Calculated properties

A nanosheet of GaInS₂ in R3m (2 monolayers) was studied in PBE+D3(BJ), where its mean nearest-neighbour distance equals 2.443 Å, its thickness t measured between outermost atomic centres equals 12.86 Å and its average layer spacing d_avg equals 7.913 Å. The (110) surface of zinc-blende SiGe in F-43m (11.7 Å film, hydrogen-capped) was studied in LDA, where its electron affinity χ equals 3.7 eV. CrAuO₂ in R3̄m was studied in PBE, where its maximum atom-resolved spin moment equals 2.837 Bohr magnetons. MnLi₂Na₄Cl₈ in I4/mmm was studied in RPBE, where its net magnetization equals 0.3 μB per atom. A nanosheet of TiSSe was studied in r²SCAN, where its WF equals 5.5 eV. zinc-blende AlAs in F-43m was studied in PBEsol, where its computed lowest direct band-gap energy E_dir equals 1.855 eV. When it is measured, the smallest direct gap is 3.03 eV (zincblende, 300 K, excitonic gap, high impurity content, photoluminescence). Within PBE, a Pb-for-Bi substitution in BiRh₂Zr₂Sb in R3m (sublattice concentration 1/4) is found to have an a-axis lattice constant of 4.503 Å, a lattice parameter c of 22.25 Å, an average bond length at the dopant site (4 nearest neighbors) of 2.806 Å and a relative variation of the volume per atom of 0.082 %. Within PBE+D3(BJ), Ba₂HFCl₂ in P4̄m2 is found to have a computed bandgap of 3.9 eV. Within PBEsol, the (100) surface of InAlN2 in Pmn21 (9.9 Å film) is found to have an electron affinity χ of 4.3 eV. Ge₃Si₃N₈ in Pm was studied in r2SCAN0, where its computed bandgap equals 6.0 eV. Within HSE06@PBE, the (010) surface of CdBiS2Br in C2/m (6.0 Å film) is found to have a computed lowest direct band-gap energy E_dir of 1.907 eV. Within PBEsol, the (112̄0) AlGaIn₃As₅ surface in R3m (4.2 Å thick film) is found to have a mean nearest-neighbour distance of 2.483 Å, a height difference between the highest and lowest nuclei in the film of 2.829 Å and a shortest interatomic distance of 2.401 Å. the (112̄0) Si₂GeSn surface in R3m (H-passivated thin film, t = 6.1 Å) was studied in MACE-MPA-0 (machine-learned potential), where its excess energy per unit surface area vs. the bulk and free H₂ molecules equals 0.152 J/m^2. Within PBEsol, the (112̄0) MnCdSeTe surface in R3m (6.5 Å thick film) (remark: not the ground state) is found to have a maximum atom-resolved spin moment of 4.185 Bohr magnetons. Within r²SCAN, a neutral As-on-Zn antisite in RbZn4As3 in P4/mmm (32-atom cell) is found to have an average outward displacement of the defect's nearest neighbors of 0.064 Å and a maximum host-atom displacement of 0.193 Å. Cu3AgBr4 in P-43m was studied in PBE, where its bulk modulus B_0 equals 39 GPa. The (010) surface of PtNiCu2 in Cm (7.9 Å film) was studied in PET-OMat-S (machine-learned potential), where its surface formation energy equals 1.9 J/m^2. Within B3LYP, AlInSc₂N₄ in Pmm2 is found to have a computed largest E_g near the Fermi energy of 2.804 eV and a computed HOMO-LUMO energy gap ΔE_HL of 2.804 eV. The (110) surface of NbP in I41md (5.9 Å film) was studied in PBE, where its surface formation energy equals 2.2 J/m^2. Within SevenNet-l3i5 (machine-learned potential), the (0001) AuMg₃ surface in P6₃/mmc (4.2 Å thick film) is found to have a surface formation energy of 0.7 J/m^2. Within vdW-DF2, a nanosheet of CdI2-type HfS₂ (1 layer thick) is found to have an electron affinity χ of 5.3 eV. Within LDA, the (112̄0) CoIr surface in R3̄m (9.2 Å thick film) (remark: doubtful) is found to have a net magnetization of 0.7 μB per atom. Within r²SCAN, the (110) CsCl-type AgLi surface (11.2 Å thick film) (remark: doubtful: it includes the strain energy of another functional's geometry) is found to have a surface formation energy of 0.7 J/m^2. Within PET-OMat-S (machine-learned potential), the (110) NaCl-type SnSe surface (18.9 Å thick film) is found to have a surface formation energy of 0.3 J/m^2. the (112̄0) Ti surface in P6/mmm (4.5 Å thick film) was studied in PBE (remark: doubtful: it includes the strain energy of another functional's geometry), where its surface formation energy equals 2.0 J/m^2. When Ti (P63/mmc) is measured, the mean surface energy is 1.7 J/m². Neutral interstitial Si in GeSi₂O₆ in C2 (supercell size: 36 atoms) was studied in HSE06@PBE, where its computed largest E_g near the Fermi energy equals 3.563 eV and its computed HOMO-LUMO energy gap ΔE_HL equals 3.563 eV. Within PBEsol, Pd₅Fe in Cm is found to have a maximum atom-resolved spin moment of 3.205 Bohr magnetons. the (100) SiO₂ surface in P2₁ (8.7 Å thick film) was studied in RPBE, where its computed lowest direct band-gap energy E_dir equals 5.613 eV. Experimentally, bulk SiO2 (P42/mnm) has an optical gap of 8.75 eV (single crystal, 290 K, optical absorption threshold). Within PBEsol, FeCu₂GeS₄ in I4̄2m (remark: not the ground state) is found to have a N(E) within ~0.4 eV of E_F of 0.358 states/eV per atom, a spin polarization around the Fermi energy of -53.31 % and a maximum atom-resolved spin moment of 3.097 Bohr magnetons. Measurements on FeCu2GeS4 (I-42m) find an ordered moment of 3.5 μB (for Fe, 4.2 K, powder neutron diffraction). the (100) Zn₅S₂Se₂Te surface in Imm2 (8.0 Å thick film) was studied in PBEsol, where its surface formation energy equals 0.4 J/m^2. zinc-blende BP in F-43m was studied in r2SCAN+D3(BJ), where its V/N equals 11 A^3/atom. When it is measured, the volume is 11.68 Å³/atom (diffraction). Within GW (G0W0 from PBE), Hf2ZrTiO8 in I-42m is found to have a computed bandgap of 5.2 eV.